[HSE] Mg3La3AuIn2 [P-62m], (10-10) surface, 19.9 Å film: density of electronic states g(E) within roughly 0.2 eV on either side of the Fermi level = 0.733 states/eV per atom
[r²SCAN+rVV10] MnCoS2 [P-4m2]: density of electronic states g(E) within roughly 0.2 eV on either side of the Fermi level = 0.590 states/eV per atom, mean Fermi velocity ⟨vF⟩ = 2.405 10⁵ m/s
[vdW-DF3-opt1] BaPtIn3 [P4/nmm], (100) surface, 7.2 Å film (remark: doubtful: it includes the strain energy of another functional's geometry): E_surf = 0.82 J/m^2
[GGA-PBEsol] orthorhombic VW₄Si₁₀ [#69]: density of electronic states g(E) within roughly 0.4 eV on either side of the Fermi level = 0.229 states/eV per atom, modulus of rigidity (Hill average) = 175.1 GPa, VRH Young's modulus = 416.3 GPa, Poisson's ratio νH in the Hill approximation = 0.189, longitudinal wave velocity of the polycrystalline aggregate = 7.143 km s⁻¹, polycrystalline transverse sound velocity = 4.424 km s⁻¹
[r²SCAN+D3(BJ)-ATM] tetragonal NbPt₆Sn [#123], point defect Pt_{Sn}⁰, supercell size: 32 atoms, reference: pure elements: E_f = 0.52 eV
[LDA] tetragonal Cu₂CdGeS₄ [#121], point defect B_{Ge}, substitution level 1/4 (remark: doubtful: it includes the strain energy of another functional's geometry): substitutional energy = 0.16 eV
[LDA] SiGe5N8 [Pm], neutral Si-on-Ge antisite (site 2 of 5), 28-atom cell, from the pure elements (remark: doubtful: it includes the strain energy of another functional's geometry): E_f = -2.41 eV
[r²SCAN+SOC] CaRhSi [P4/nmm], (101) surface, 14.0 Å film: E_vac − EF = 4.24 eV
[rev-vdW-DF2] monoclinic ordered W₀.₂Mo₀.₈SSe [#8], two-dimensional structure, 2 layers thick: calculated band-gap energy = 1.21 eV
[optB88-vdW] (101̄0) hexagonal Pd₆Sb₂P surface [#189], 18.0 Å slab: E_vac − EF = 4.83 eV
[r²SCAN] orthorhombic Cd₂GeAs₄ [#62], point defect Cu_{Ge}, substitution level 1/4 (remark: doubtful): substitutional energy = 1.58 eV
[PET-OMat-S (machine-learned potential)] orthorhombic TaPt₂Ni [#59]: min. optical phonon freq. at Γ (imag. as negative) = 78.38 1/cm
[LDA] CdO [Pm-3n], (111) surface, 7.2 Å film: E_vac − E_CBM = 5.18 eV
[r²SCAN] tetragonal TiAu₂ [#139], point defect As_{Ti}, substitution level 1/9: density of electronic states g(E) within roughly 0.4 eV on either side of the Fermi level = 0.496 states/eV per atom, spin polarization ratio near the Fermi energy = 37.16 %, net spin magnetisation per cell = 4.05 μ_B, highest spin moment of any atom = 0.438 μ_B
[r²SCAN] (010) monoclinic La₄N₂O₃ surface [#12], 7.3 Å slab: calculated band-gap energy = 1.75 eV
[r²SCAN+rVV10] orthorhombic TaNb₂WS₈ [#25]: density of electronic states g(E) within roughly 0.4 eV on either side of the Fermi level = 0.502 states/eV per atom
[r²SCAN+rVV10] tetragonal Ta₃Mo₄Cr [#123], point defect Co_{Cr}, substitution level 1/4: density of electronic states g(E) within roughly 0.4 eV on either side of the Fermi level = 0.564 states/eV per atom, spin polarization ratio near the Fermi energy = 4.28 %, net spin magnetisation per cell = 1.98 μ_B, highest spin moment of any atom = 1.784 μ_B
[HSE] monoclinic Fr₂Na₃I₅ [#12]: calculated largest energy gap near the Fermi level = 4.334 eV, calculated electronic gap between occupied and empty levels = 4.334 eV
[DD-RSH-CAM] orthorhombic BaNb₂O₆ [#55]: calculated largest energy gap near the Fermi level = 5.167 eV, calculated electronic gap between occupied and empty levels = 5.167 eV; vs experiment: BaNb2O6 (C2221): band gap = 3.84 eV (powder, diffuse reflectance)
[HSE] monoclinic ordered ZnSiP₀.₅As₁.₅ [#5]: average volume per atom = 20.9 Å^3/atom
[HSE] (100) tetragonal Ba₂CrO₃F surface [#129], 3.9 Å slab: IP = 3.65 eV
[GGA-PBEsol] Ta4Al3 [P6/mmm]: density of electronic states g(E) within roughly 0.4 eV on either side of the Fermi level = 0.750 states/eV per atom
[GGA-PBEsol] (100) tetragonal AgIn₂PSe₂ surface [#119], 6.3 Å slab: E_vac − EF = 4.63 eV
[LDA] Cd4Hg3S6Se [R3m], neutral S vacancy (site 1 of 6), 42-atom cell, from the pure elements (remark: doubtful: it includes the strain energy of another functional's geometry): E_f = 3.24 eV